Within r2SCAN+rVV10, SbOCl in P4/nmm is found to have an average volume per atom of 17.7 Å^3/atom. Experimentally, SbOCl (P21/c) has a volume of 22.66 Å³/atom (diffraction).
Co2Ca2Si in C2/c, no. 15 was studied in DFT-r2SCAN, where its formation enthalpy equals -0.14 eV atom⁻¹.